InGa3P2Sb2 in Pm, -3% uniaxial strain along [100] by DFT-r2SCAN -> computed band gap 0.00 eV
KNaCdTe2 in No. 119 by DFT-HSE06 -> computed smallest direct gap 1.773 eV, hole mass (harmonic mean over directions) 0.551 m_e
MgMnPt2 in No. 47, at 3 gigapascals by PBEsol+SOC -> net moment 0.00 μB/atom
VNbWC3 in No. 107, uniaxially strained by +1.5% along [100], zero transverse strain by DFT-r2SCAN (remark: without LO-TO splitting) -> top optical phonon 750 cm-1
HgGaAlS3Se in No. 1, biaxially strained by -3% in the (010) plane, cell otherwise fixed by DFT-r2SCAN -> energy relative to the unstrained cell 14.94 meV/atom, mean in-plane stress, positive in tension -3.606 GPa
Ba2CN2O in R-3m by SCAN -> computed smallest direct gap 3.228 eV
SrMgPdGe2 in No. 119 by DFT-HSE06 -> elastic constant C33 142.3 GPa, elastic constant C44 51.59 GPa, Poisson's ratio (Hill average) 0.236, longitudinal speed of sound in a polycrystal 4.740 km/s, transverse speed of sound in a polycrystal 2.785 km/s, elastic Debye temperature 334.1 K
Mg5Y in No. 65 by DFT (LDA) -> computed band gap 0.00 eV
infinite-layer LaNiO2, biaxially strained by -2.4% in the (001) plane, cell otherwise fixed by PET-OMat-S (machine-learned potential) -> lowest optical phonon at the zone centre (negative if imaginary) -49.18 cm⁻¹
Nb3Mo3CuAl in No. 146 by MACE-MPA-0 (machine-learned potential) -> volume 16.1 Å³/atom
PdSi in No. 129 by MS1 -> volume 14.0 Å³/atom; vs experiment: PdSi (Pnma): volume 14.51 Å³/atom (diffraction)
Al2BP3 in No. 156 by PBEsol on HSE06 bands+SOC -> hole mobility at 300 K (in the basal plane) 252.4 cm²/(V s), hole mobility at 300 K (along c) 61.80 cm²/(V s), hole mobility at 300 K (in the strained plane, on average) 252.4 cm²/(V s), hole mobility at 300 K (normal to the strained plane) 61.80 cm²/(V s)
Pd2Ni in I4/mmm, +3% uniaxial strain along [001], other dimensions held by SevenNet-l3i5 (machine-learned potential) (remark: doubtful: it relaxed to a cell whose proportions differ from the given one's by over 8%) -> lowest optical phonon at the zone centre (negative if imaginary) 110.3 cm⁻¹
TiWN in Imma by DFT-PBEsol -> lowest optical phonon at the zone centre (negative if imaginary) 132.0 cm⁻¹, electron-phonon coupling constant λ 0.443, electrons' mean free path at 300 K 4.773 nm
ZnHfN2 in No. 156 by DFT-r2SCAN -> computed band gap 2.70 eV
NiAs-type MgTe in P63/mmc, +4.5% shear strain between [1-100] and [11-20] by DSH -> computed smallest direct gap 2.891 eV; vs experiment: unstrained MgTe (F-43m): band gap 3.6 eV
Ba2SrV2O8 in No. 166 by PET-OMat-S+D3(BJ) (machine-learned potential) -> volume 15.8 Å³/atom
CuAuIn4 in No. 123 by DFT-r2SCAN -> volume 22.2 Å³/atom
CaPbO3 in No. 148, with the lattice vectors of CaSnO3 by DFT-r2SCAN -> static permittivity 10.6
CsCl-type CsI, at 2 gigapascals by DFT-PBEsol -> Poisson's ratio (Hill average) 0.268, longitudinal speed of sound in a polycrystal 2.719 km/s, transverse speed of sound in a polycrystal 1.532 km/s, elastic Debye temperature 147.5 K; vs experiment: CsI (CsCl structure, Pm-3m) at ambient pressure: transverse speed of sound 1.267 km/s (polycrystal, derived from elastic constants and density, VRH average); CsI (CsCl type, Pm-3m) at ambient pressure: Poisson's ratio 0.26, longitudinal speed of sound 2.225 km/s (286 K, Hill average of single-crystal elastic constants, ultrasonic pulse), Debye temperature 116.4 K (286 K, from elastic constants, Hill average of single-crystal elastic constants, ultrasonic pulse)
Si11C in No. 156 by DFT-PBEsol -> lowest optical phonon at the zone centre (negative if imaginary) 65.58 cm⁻¹
Ca2CrSbO6 in C2/m by DFT-PBEsol -> transverse speed of sound in a polycrystal 3.953 km/s, elastic Debye temperature 583.4 K
CdHgS2 in No. 31 by HISS+SOC -> computed band gap 1.58 eV
NbH in No. 66 by r2SCAN+rVV10 -> density of states within about 0.2 eV of the Fermi level 0.254 states/eV per atom, mean Fermi velocity 6.548 10⁵ m/s
V3W in No. 63 by r2SCAN+rVV10 -> density of states within about 0.2 eV of the Fermi level 1.256 states/eV per atom
BaSrMn2Sn2Sb2 in No. 38 by DFT-PBEsol -> energy of formation -0.35 eV/atom
Al2CS in No. 122 by DFT-PBEsol -> static permittivity 10.7
Sc2VAlN in No. 123 by MACE-MPA-0 (machine-learned potential) -> volume 15.5 Å³/atom
Ca3AgMg2 in No. 123 by DFT (LDA) -> energy of formation -0.17 eV/atom
ZrSe2Br2 in C2/m, -2.4% biaxial strain in the (001) plane by DD-RSH-CAM+SOC -> computed band gap 2.50 eV
Sr2La2Ag2Se3S3 in No. 8 by DFT-r2SCAN -> computed band gap 1.60 eV
LaAg2Al3 in No. 191 by DFT-PBEsol (remark: without LO-TO splitting) -> top optical phonon 382 cm-1